Calculated properties

PBEsol gives PbGe7 (#156) (at p = 2 GPa) a cell volume per atom of 24.0 A^3/atom.
PBE+D3(BJ) predicts that ZrPtS4 (#10) has a cell volume per atom of 19.7 A^3/atom.
vdW-DF-cx predicts that HgGaO2 (Cmmm) has a cell volume per atom of 17.0 A^3/atom.
PBEsol predicts that CdHgPBr (#25) (under uniaxial strain of +1% in the [010] direction) has a cell volume per atom of 29.2 A^3/atom.
GFN1-xTB (tight binding) gives CoNi4Si10 (I4/m) (+1% biaxial strain in the (001) plane) a cell volume per atom of 15.0 A^3/atom.
GFN1-xTB (tight binding) predicts that GeSi5N8 (#6) (under uniaxial strain of -1% in the [010] direction) has a cell volume per atom of 11.5 A^3/atom.
PBE predicts that VPt3 (#221) ((111) in-plane biaxial strain of -0.5%) has a cell volume per atom of 14.9 A^3/atom. Experimentally, unstrained VPt3 (Pm-3m) has a volume of 14.49 Å³/atom (diffraction).
LDA gives Ga3As2Sb (#119) a cell volume per atom of 24.0 A^3/atom.
PET-OMat-S (machine-learned potential) gives SrNbO3 (#63) (at p = 5 GPa) a cell volume per atom of 12.8 A^3/atom. Measurements on SrNbO3 (Pnma) at ambient pressure find a volume of 13.07 Å³/atom (diffraction).
PBE predicts that SrCaNb2O6 (#123) has a cell volume per atom of 13.2 A^3/atom.
SevenNet-l3i5 (machine-learned potential) gives Co2NiCu2Al5 (#99) ((001) in-plane biaxial strain of +0.75%) a cell volume per atom of 12.6 A^3/atom.
PBEsol predicts that SnSi4C5 (#156) ((0001) in-plane biaxial strain of -2.4%) has a cell volume per atom of 11.1 A^3/atom.
r2SCAN+D3(BJ) gives Au8TeS3Se4 (#156) a cell volume per atom of 23.9 A^3/atom.
r²SCAN gives Sr2TiRuO6 (#123) ((100) in-plane biaxial strain of +2.4%) a cell volume per atom of 12.5 A^3/atom.
PBEsol predicts that BaCaTi2O6 (#123) has a cell volume per atom of 11.9 A^3/atom.
PET-MAD-S 1.6 (machine-learned potential) gives Ge2Bi2S5 (#8) a cell volume per atom of 26.0 A^3/atom.
PET-MAD-S 1.6 (machine-learned potential) predicts that In3Ga3Al2N8 (#8) ((100) in-plane biaxial strain of +1.5%) has a cell volume per atom of 12.9 A^3/atom.
PBE+D3(BJ) gives HfF2Br2 (#65) a cell volume per atom of 28.2 A^3/atom.
LDA gives ScYN2 (#123) a cell volume per atom of 12.5 A^3/atom.
PET-OMat-S (machine-learned potential) gives PtCo3SiS2 (#166) a cell volume per atom of 13.4 A^3/atom.
CHGNet 0.3.0 (machine-learned potential) gives LiNbO2 (P63/mmc) (-3.6% uniaxial strain along [0001]) a cell volume per atom of 9.7 A^3/atom. When unstrained LiNbO2 (P63/mmc) is measured, the volume is 9.66 Å³/atom (diffraction).
PBEsol predicts that CoNi2Si6 (#71) (under uniaxial strain of +1% in the [100] direction) has a cell volume per atom of 12.8 A^3/atom.
PBEsol predicts that Ge2HfN4 (#6) has a cell volume per atom of 13.7 A^3/atom.
PBE+D3(BJ) predicts that WMo2VS8 (#25) ((100) in-plane biaxial strain of -0.75%) has a cell volume per atom of 16.8 A^3/atom.